Simulation summary

We ran LDA on the neutral Bi$_{\mathrm{i}}$ defect in Bi$_3$Y$_4$ (I$\bar{4}$3d) (28-atom supercell, Y-rich conditions) (remark: doubtful: it includes the strain energy of another functional's geometry) and found that its E$_{form}$ is 4.23 eV. When Ag$_2$V$_3$ (I4/mmm) is calculated with r²SCAN+SOC (remark: doubtful: it includes the strain energy of another functional's geometry), the enthalpy of formation is 0.16 eV atom⁻¹. When Zn$_2$CaCs$_2$SeS$_3$ (Cm) is calculated with r2SCAN, the bulk modulus B is 31 GPa. We ran HSE06 on ReB2-type RuB2 (P63/mmc) and found that its calculated electronic band gap is 0.00 eV. Measurements on RuB2 (Pmmn) find a band gap of 0 eV (a metal, no gap). We ran HSE06 on a free-standing 2D crystal of CrSiTe$_3$ (R$\bar{3}$) (1L) and found that its conduction band minimum below the vacuum level is 4.32 eV. We ran PBEsol+DMFT on the (100) face of Pt$_3$Fe$_2$ (Fdd2) (4.6 Å thin film) and found that its highest long-lived on-site d-electron moment in the paramagnetic (PM) phase is 2.942 Bohr magnetons and its largest instantaneous d-shell moment m$_{inst}$ is 3.077 Bohr magnetons. We ran HSE06 on Ag substituting for Sr in SrV2O6 (C2/m) (1 in 6) and found that its calculated widest gap in the density of states around E$_F$ is 2.067 eV, its calculated gap between the highest occupied and lowest unoccupied levels is 1.798 eV, its cell spin magnetic moment is 1 Bohr magnetons and its max. atomic spin moment m$_s$ is 0.510 Bohr magnetons. We ran HSE06 on the W$_{\mathrm{Al}}$ defect in AlNb$_2$C MAX phase (site fraction 1/8) (remark: doubtful) and found that its substitution energy E$_{sub}$ is 2.34 eV. When the Zn$_{\mathrm{Cd}}$ defect in CdB$_2$GeO$_6$ (R$\bar{3}$) (site fraction 1/4) is calculated with evGW0@r²SCAN, the calculated widest gap in the density of states around E$_F$ is 6.497 eV and the calculated gap between the highest occupied and lowest unoccupied levels is 6.497 eV. We ran HSE06 on Li substituting for Mg (site 5 of 5) in Mg15Y (P-6m2) (1 in 30) and found that its density of states within about 0.4 eV of the Fermi energy is 0.402 states/eV per atom. We ran SevenNet-0 (machine-learned potential) on the neutral Va$_{\mathrm{In}}$ defect in InZnTi$_4$N$_2$ (P$\bar{6}$m2) (32-atom cell, μ$_i$ = μ$_i$(pure element)) and found that its E$_{form}$ is 1.18 eV. When HfZrMoO6 (Cm) is calculated with r2SCAN, the total magnetic moment per atom is 0.22 μ_B/atom. When the neutral Y$_{\mathrm{Pt}}$ defect (site 1 of 4) in CuPt$_8$Y$_3$ (Cm) (36-atom cell, μ$_i$ = μ$_i$(pure element)) is calculated with PET-MAD-S 1.6 (machine-learned potential), the E$_{form}$ is 0.10 eV. When F substituting for O in LiNO3 (C2/c) (1 in 18) is calculated with SevenNet-0 (machine-learned potential), the substitution energy E$_{sub}$ is -0.29 eV. When the (110) face of Cu$_2$CoRu (P4/mmm) (5.3 Å thin film) is calculated with PBEsol, the total magnetic moment per atom is 0.50 μ_B/atom. When the (11$\bar{2}$0) face of GaBaGeH (P3m1) (8.6 Å thin film) is calculated with r2SCAN, the conduction band minimum below the vacuum level is 2.99 eV. We ran r²SCAN+D3(BJ) on Ga$_2$Mg$_2$Te$_2$Se$_3$ (C2/m) and found that its cell volume per atom is 25.3 Å3/atom. When the Li$_{\mathrm{Mg}}$ defect (14-fold site) in Sn$_2$Mg$_6$Ba (P4/mmm) (site fraction 1/24) is calculated with r2SCAN, the substitution energy E$_{sub}$ is -0.25 eV. We ran r2SCAN on the (100) face of Mo$_9$Ta$_2$ (P$\bar{1}$) (15.5 Å thin film) and found that its density of states within about 0.2 eV of the Fermi energy is 0.720 states/eV per atom. When the (010) face of Rh$_2$Ta (Cmmm) (11.9 Å thin film) is calculated with PBEsol, the work function Φ is 4.84 eV. When the (100) face of Ga$_2$NiRuLa (P4/nmm) (6.5 Å thin film) is calculated with r²SCAN+rVV10, the work function Φ is 3.98 eV. We ran HSE06 on the Ni$_{\mathrm{Zn}}$ defect in SnZnRh (F$\bar{4}$3m) (site fraction 1/8) and found that its density of states within about 0.4 eV of the Fermi energy is 0.416 states/eV per atom. We ran TASK on Au substituting for Zr in reidite (ZrSiO4) (I41/a) (25% Au) and found that its cell spin magnetic moment is 0.997 Bohr magnetons and its max. atomic spin moment m$_s$ is 0.424 Bohr magnetons. We ran LDA on a (001) film of Sr3Rh4Zn2 (about 8 Å thick (on the ordered crystal's own axes)) and found that its density of states within about 0.2 eV of the Fermi energy is 1.008 states/eV per atom.